{"compound": "Pt2Ge2TeSe", "space_group": "P21", "system": "4 + 4 superlattice", "method": "DFT (r2SCAN)", "remark": "doubtful: two programs disagree under PBEsol", "electron band mass [m₀]": 0.23}
{"compound": "TiCrAu10", "space_group": "Pmma", "system": "2 + 2 superlattice", "method": "DFT (PBEsol)", "magnetic moment [μB per atom]": 0.36}
{"compound": "Au₄BiIn₂Sb", "space_group": "Amm2, orthorhombic", "system": "superlattice with 2/2 periodicity", "method": "BEEF-vdW", "enthalpy of formation [eV per atom]": -0.09}
{"compound": "InRu₂Ta", "space_group": "Fm3̄m, cubic", "method": "r2SCAN+rVV10", "remark": "doubtful: it includes the strain energy of another functional's geometry", "enthalpy of formation [eV per atom]": -0.44}
{"compound": "SnSe", "space_group": "P21/m", "measured": "SnSe (Pnma): band gap 0.88 eV (polycrystal, 95% dense, UV-Vis-NIR reflectance)", "method": "GLLB-SC", "calculated energy band gap [eV]": 0.63}
{"compound": "Al2SeSBr2", "space_group": "Pm", "method": "HSE06+D3", "calculated energy band gap [eV]": 3.62}
{"compound": "HfNb₂Sc", "space_group": "Cmm2, orthorhombic", "method": "RPA@r2SCAN", "enthalpy of formation [eV per atom]": 0.14}
{"compound": "LuY", "space_group": "P6̄m2, hexagonal", "system": "superlattice with 1/1 periodicity", "method": "SevenNet-0 (machine-learned potential)", "remark": "doubtful: it relaxed to a cell whose proportions differ from the given one's by over 8%", "V/N [A^3/atom]": 31.1}
{"compound": "CsScCdS3", "space_group": "Cmcm", "method": "SOGGA", "calculated energy band gap [eV]": 2.02}
{"compound": "Ga₂Mn₂Se₅", "system": "atomically thin sheet, bilayer, one layer rotated by 180°, Se over deeper-lying Se", "method": "DFT-LDA", "remark": "doubtful", "degree of spin polarisation around EF [%]": -4.73}
{"compound": "Ag2AlGaO4", "space_group": "P-3m1", "system": "3 + 3 superlattice", "method": "DFT (PBEsol)", "electron band mass [m₀]": 0.56}
{"compound": "AgAsSe", "space_group": "Pnma, orthorhombic", "method": "PET-MAD-S 1.6 (machine-learned potential)", "enthalpy of formation [eV per atom]": -0.08}
{"compound": "YScC3N6", "space_group": "P21/m", "system": "2 + 2 superlattice", "method": "DFT (r2SCAN)", "density [g/cm3]": 3.227, "mean NN distance [angstrom]": 1.412, "lattice parameter along the a axis [angstrom]": 5.148, "unit cell dimension b [angstrom]": 3.663, "length of lattice vector c [angstrom]": 13.92, "β angle of the conventional unit cell [deg]": 95.56}
{"compound": "InScTe₂", "space_group": "P6̄m2, hexagonal", "system": "superlattice with 4/4 periodicity", "method": "optPBE-vdW", "enthalpy of formation [eV per atom]": -0.79}
{"compound": "PbSnTi₆", "space_group": "F4₁32, cubic", "system": "superlattice with 2/2 periodicity", "method": "rMS-RPBEl", "remark": "doubtful: it includes the strain energy of another functional's geometry", "enthalpy of formation [eV per atom]": -0.24}
{"compound": "Bi₂LuO₈Y", "space_group": "C2, monoclinic", "system": "superlattice with 1/1 periodicity", "method": "DFT (r2SCAN)", "electron band mass [m₀]": 0.32}
{"compound": "LaAgO2", "space_group": "P2/c", "method": "DFT (r2SCAN)", "V/N [A^3/atom]": 18.2}
{"compound": "Cu₆InSn", "space_group": "P4/mmm, tetragonal", "system": "superlattice with 1/1 periodicity", "method": "DFT (r2SCAN)", "enthalpy of formation [eV per atom]": 0.04}
{"compound": "NbTa₂W₃", "space_group": "R3̄m, rhombohedral", "method": "DFT (PBEsol)", "bulk modulus B0 [GPa]": 251}
{"compound": "NbMo2Ru3", "space_group": "P-6m2", "method": "SOGGA11", "mean density of states in a window of roughly ±0.4 eV centred on EF [states/eV per atom]": 0.984}
{"compound": "AsCaPRb₂Sr", "space_group": "Pm, monoclinic", "system": "superlattice with 2/2 periodicity", "method": "DD-r2SCANH", "calculated energy band gap [eV]": 2.37}
{"compound": "CY₅", "space_group": "R3̄m, rhombohedral", "method": "vdW-DF-C09", "mean density of states in a window of roughly ±0.4 eV centred on EF [states/eV per atom]": 1.249}
{"compound": "Ni₄Pt", "space_group": "I4/m, tetragonal", "method": "PBEsol+DMFT", "calculated energy band gap [eV]": 0.00}
{"compound": "CdSeTe₂Zn₂", "space_group": "C222, orthorhombic", "method": "PET-OMat-S (machine-learned potential)", "modulus of rigidity (Hill average) [GPa]": 20.93, "polycrystalline Young's modulus (Hill) [GPa]": 54.69, "Hill-averaged Poisson ratio": 0.307, "polycrystalline longitudinal sound velocity [km s⁻¹]": 3.531, "transverse elastic wave velocity in the polycrystal [km s⁻¹]": 1.864, "Debye temperature ΘD from the average sound velocity [K]": 208.0}
{"compound": "Hf₃Nb₃Sn₂", "space_group": "R32, rhombohedral", "system": "superlattice with 1/1 periodicity", "method": "DFT (PBEsol)", "V/N [A^3/atom]": 19.5}
{"compound": "HISeZr", "system": "atomically thin sheet, bilayer, parallel stacking, Se over H", "method": "HSEsol", "remark": "doubtful", "CBM depth below vacuum [eV]": 2.41}
{"compound": "MgZnC", "space_group": "R-3m", "system": "2 + 2 superlattice", "method": "SevenNet-l3i5 (machine-learned potential)", "modulus of rigidity (Hill average) [GPa]": 77.62, "polycrystalline Young's modulus (Hill) [GPa]": 192.1, "Hill-averaged Poisson ratio": 0.238, "polycrystalline longitudinal sound velocity [km s⁻¹]": 6.971, "transverse elastic wave velocity in the polycrystal [km s⁻¹]": 4.089, "Debye temperature ΘD from the average sound velocity [K]": 587.5}
{"compound": "AuCsSSe", "space_group": "P2/m, monoclinic", "system": "superlattice with 4/4 periodicity", "method": "hybrid DFT (HSE06)", "calculated energy band gap [eV]": 1.92}
{"compound": "CaO₂Sr", "space_group": "P3̄m1, trigonal", "system": "superlattice with 3/3 periodicity", "method": "DFT (PBEsol)", "electron band mass [m₀]": 0.56}
{"compound": "chalcopyrite As₂SnZn", "space_group": "I4̄2d, tetragonal", "measured": "formation enthalpy -58.6 kJ/mol", "method": "DFT (r2SCAN)", "enthalpy of formation [eV per atom]": -0.27}
{"compound": "GaNTi₂", "space_group": "P6₃/mmc, hexagonal", "method": "DFT (r2SCAN)", "V/N [A^3/atom]": 12.9}
{"compound": "Ce₂Co₂GeH₂Si", "space_group": "P4mm, tetragonal", "system": "superlattice with 1/1 periodicity", "method": "MACE-MPA-0 (machine-learned potential)", "V/N [A^3/atom]": 14.5}